hexagonal Zr2Se (P63/mmc), +1% biaxial strain parallel to (11-20) by PET-MAD-S 1.6 (machine-learned potential) (remark: without LO-TO splitting) → top optical phonon 224 cm-1
monoclinic CaLaZnTaO6 (Cm) by DFT-r2SCAN → volume 12.5 Å³/atom
rhombohedral In4NAs3 (R3m), -1.6% biaxial strain parallel to (0001) by DFT-HSE06 → volume 24.4 Å³/atom
rhombohedral Bi4Se3 (R-3m), with the lattice vectors of Sb4Se3 by r²SCAN+D3(BJ) → density of states within about 0.4 eV of the Fermi level 0.148 states/eV per atom
rhombohedral BiFeO3, -2% biaxial strain parallel to (0001) by PBEsol0 → net moment 0.00 μB/atom; vs lab value: BiFeO3 (perovskite): saturation moment per atom 0.01 μB (in a saturating field, 5 K, weak ferromagnetism of canted antiferromagnet, epitaxial film, SQUID magnetometry)
tetragonal TiNbMoSi (P4mm) by DFT-r2SCAN → resistivity times mean free path, ρλ (in the basal plane) 9.878 10⁻¹⁶ Ω m², resistivity times mean free path, ρλ (along c) 12.85 10⁻¹⁶ Ω m²
CaGeO3 perovskite (Pnma), +0.5% uniaxial strain along [001] by r²SCAN+D3(BJ) → volume 10.3 Å³/atom; vs lab value: unstrained CaGeO3 (Pnma): volume 10.32 Å³/atom (diffraction)
tetragonal NaKSe (P4/nmm) by PET-OMat-S (machine-learned potential) → volume 32.0 Å³/atom; vs lab value: NaKSe (Pnma): volume 28.00 Å³/atom (diffraction)
Mg2Zn3STe4 (R3m), +1.5% biaxial strain in the (11-20) plane by DFT-r2SCAN → lowest optical phonon at the zone centre (negative if imaginary) 30.58 cm⁻¹, mean electronic relative permittivity 6.365, long-wavelength refractive index (mean over directions) 2.523
hexagonal YCu (P63/mmc), with the lattice vectors of YPt by MACE-MPA-0 (machine-learned potential) → lowest optical phonon at the zone centre (negative if imaginary) 76.67 cm⁻¹
tetragonal Ga2PN (P4/mmm) by DFT-r2SCAN → volume 13.3 Å³/atom
monoclinic Hf4NbMoC6 (C2/m) by MACE-MPA-0 (machine-learned potential) → volume 12.0 Å³/atom
rhombohedral Ba2PdCuAl6 (R-3m) by rev-vdW-DF2 (remark: doubtful: it includes the strain energy of another functional's geometry) → energy of formation -0.37 eV/atom
rhombohedral LaPdNiZn (R3m) by vdW-DF → volume 20.5 Å³/atom
wurtzite GaN (P63mc), +1.2% uniaxial strain along [11-20] by DD-r²SCANH → theoretical band gap 3.46 eV; vs lab value: unstrained GaN (wurtzite, P63mc): band gap 3.3 eV
tetragonal ordered Sn0.5Ge0.5S2 (I-4) by PET-OMAD-S (machine-learned potential) → bulk modulus 16 GPa